Computed values

Crystal & Symmetry & System & Functional & Remark & Result & experiment \\
\hline
BiSbSe$_6$Sn$_2$ & R3, no. 146 & - & r2SCAN+D3(BJ) & - & threshold energy for strong absorption (10 per micrometer) 1.400 eV; R at 589 nm 41.50 %; index of refraction at 589 nm 4.253; k (589 nm) 1.218; index of refraction at 193 nm 1.421; k (193 nm) 1.774 & - \\
AgO$_3$PSZn & P1, no. 1 & - & SevenNet-l3i5 (machine-learned potential) & - & bulk elastic modulus 46 GPa & - \\
Rb$_2$PtTe$_2$ (rubidium platinum telluride) & Immm, no. 71 & (100) surface plane, 4.0 Å thick & PET-OMat-S (machine-learned potential) & - & surface energy per unit area 0.40 J m⁻² & - \\
Mg6Pd2Cu & P-3m1 & Fe substituting for Cu, 1 in 4 & HSE06 & - & substitutional energy 1.03 eV & - \\
Ta$_4$VCrC$_4$ (tantalum vanadium chromium carbide) & R$\bar{3}$m, no. 166 & neutral point defect H$_{\mathrm{i}}$, periodic cell with 40 atoms & r²SCAN & - & largest displacement magnitude among host-lattice atoms 0.027 angstrom & - \\
InS$_2$Te & R$\bar{3}$m, no. 166 & (10$\bar{1}$0) surface plane, 10.9 Å thick & HSE06 & - & computed bandgap 0.00 eV & - \\
intermetallic LaPtSn & P31m, no. 157 & point defect In$_{\mathrm{Sn}}$, substitution level 1/9 & r²SCAN & - & substitutional energy -0.10 eV & - \\
stannite-type CdCu$_2$SnTe$_4$ & - & point defect Ir$_{\mathrm{Cd}}$, substitution level 1/4 & r2SCAN+D3(BJ) & doubtful & net spin magnetization integrated over the cell 0.500 Bohr magnetons; maximum local spin moment 0.181 Bohr magnetons & - \\
GeIrSe & - & thin film exposing the (001) face, approximately 14 Å thick, indexed in the ordered unit cell, with S on the outermost Se sites & LDA & - & WF 5.03 eV & - \\
MnAl$_2$Ge (manganese aluminum germanide) & Cmcm, no. 63 & (001) surface plane, 7.9 Å thick & r²SCAN & - & magnetization M 0.20 Bohr magnetons per atom & - \\
K$_2$VBr$_6$ (potassium vanadium bromide) & C2/m, no. 12 & - & HISS & - & magnetization M 0.11 Bohr magnetons per atom & - \\
ClCsF$_6$ & R$\bar{3}$, no. 148 & (11$\bar{2}$0) surface plane, 7.9 Å thick & LDA & - & valence band maximum below the vacuum level 8.36 eV & - \\
AsSbSnZn & Cc, no. 9 & - & PBEsol & - & unit-cell parameter a 8.562 angstrom; unit cell dimension b 8.563 angstrom; c 7.408 angstrom; density ρ 5.692 g/cm^3; nearest-neighbor distance averaged over all atoms 2.538 angstrom; conventional unit cell angle β 125.1 deg & - \\
intermetallic PtPd$_2$In & P4/mmm, no. 123 & point defect Au$_{\mathrm{Pd}}$, x_Au = 6.25% & TM & - & density of states N(E) averaged over approximately E$_F$ ± 0.4 eV 0.730 states/eV per atom & - \\
CaFHO & Pmn2$_1$, no. 31 & (100) surface plane, 5.3 Å thick & HSE06 & - & computed lowest direct band-gap energy E$_{dir}$ 5.103 eV & - \\
TaMoN (tantalum molybdenum nitride) & P4/nmm, no. 129 & point defect Ag$_{\mathrm{Mo}}$, x_Ag = 25% & HSE06 & - & density of states N(E) averaged over approximately E$_F$ ± 0.4 eV 0.334 states/eV per atom & - \\
WMo2Pt & Amm2 & Nb substituting for Mo (site 2 of 3), 1 in 16 & r²SCAN & - & density of states N(E) averaged over approximately E$_F$ ± 0.4 eV 0.798 states/eV per atom & - \\
Hg$_3$STe$_2$ & Cmc2$_1$, no. 36 & - & PBEsol & - & V/N 31.1 A^3/atom & - \\
L12 Ir$_3$Ti & Pm$\bar{3}$m, no. 221 & point defect Rh$_{\mathrm{Ti}}$, substitution level 1/8 & HSE06 & - & density of states N(E) averaged over approximately E$_F$ ± 0.4 eV 0.476 states/eV per atom & - \\
intermetallic Ta$_{13}$Mo$_3$ & Amm2, no. 38 & neutral point defect He$_{\mathrm{i}}$, 32-atom simulation cell, Ta-rich chemical potentials & HSE06 & doubtful: it includes the strain energy of another functional's geometry & formation energy E$_f$ 3.39 eV & - \\
CoNi2Ga6 & P-3m1 & - & GAM & - & density of states N(E) averaged over approximately E$_F$ ± 0.2 eV 0.499 states/eV per atom & - \\
PdP2S6 & C2 & - & rev-vdW-DF2 & - & electron effective mass m* 0.66 m0 & - \\
B11 TiAg & P4/nmm & Sb substituting for Ti, 1 in 16 & r²SCAN & - & unit-cell parameter a 2.894 angstrom; c 8.249 angstrom; average nearest-neighbor distance at the 12-coordinate dopant site 2.914 angstrom; ΔV$_{atom}$/V$_{atom}$ 0.783 % & - \\
Ir7Pt & Fm-3m & neutral Pt-on-Ir antisite (next to 10 Ir and 2 Pt), 32-atom cell & r²SCAN & - & mean outward relaxation of the nearest neighbours around the defect 0.021 angstrom; largest displacement magnitude among host-lattice atoms 0.025 angstrom & - \\
YGaO$_3$ (yttrium gallium oxide) & R$\bar{3}$c, no. 167 & - & r²SCAN & - & V/N 11.0 A^3/atom & - \\
Nb$_4$CrN$_5$ (niobium chromium nitride) & I4/m, no. 87 & - & r2SCAN+rVV10 & doubtful: it includes the strain energy of another functional's geometry & formation energy per atom -1.16 eV/atom & - \\
In4GaAs5 & I-4 & (100) surface, 9.5 Å film & PBEsol+D3 & - & computed lowest direct band-gap energy E$_{dir}$ 0.831 eV & In0.8Ga0.2As (alloy, zinc blende, F-43m): band gap 0.51 eV (film, 300 K, photoluminescence) \\
MgTiZn & P4/nmm & (100) surface, 7.9 Å film & r²SCAN & - & nearest-neighbor distance averaged over all atoms 2.731 angstrom; slab thickness d between the centres of the outermost atoms 6.584 angstrom; shortest interatomic distance d$_{min}$ 2.649 angstrom & - \\
Sb$_5$SeY$_6$ & C2/m, no. 12 & (010) surface plane, 12.8 Å thick & r²SCAN & - & surface energy per unit area 1.16 J m⁻² & - \\
In6Al5GeP10Sb2 & P3m1 & middle pair & PET-MAD-S 1.6 (machine-learned potential) & - & pair binding energy (negative = bound) 0.151 eV & - \\
intermetallic Ag$_3$Zn$_3$Ga$_2$ & C2/m, no. 12 & (010) surface plane, 8.5 Å thick & PBEsol & - & WF 4.28 eV & - \\
Tl$_2$Pb$_2$Se$_3$ (thallium lead selenide) & C2/m, no. 12 & (110) surface plane, 12.4 Å thick & HSE06 & - & valence band maximum below the vacuum level 4.81 eV & - \\